Simulation summary

Cs3Li3Sb2 in R-3m; r2SCAN; mean atomic volume 40.1 Å^3/atom
LaS3Y in Pnma; r2SCAN; mean atomic volume 25.4 Å^3/atom
PdGeS3 in C2/m; HSE06; mean atomic volume 26.5 Å^3/atom
Ti3Re3BeSi2 in P-62m; PBE; mean atomic volume 13.9 Å^3/atom
C4O4Sr in P4/m; r2SCAN; mean atomic volume 13.2 Å^3/atom
CaO4Ti2 in Cmcm; r2SCAN; mean atomic volume 10.7 Å^3/atom; vs measured: volume 10.87 Å³/atom (diffraction)
InZrS2 in R3m; r2SCAN; mean atomic volume 23.5 Å^3/atom
BHf3N in R-3m; r2SCAN; mean atomic volume 14.6 Å^3/atom
CaLuPtRh in F-43m; r2SCAN; mean atomic volume 19.4 Å^3/atom
Be2CuRh in Fm-3m; r2SCAN; mean atomic volume 10.0 Å^3/atom
AsITe in C2/m; r2SCAN+rVV10; mean atomic volume 31.9 Å^3/atom
AlBr4Cs in Pnma; r2SCAN+rVV10; mean atomic volume 36.5 Å^3/atom; vs measured: volume 38.05 Å³/atom (293 K, diffraction)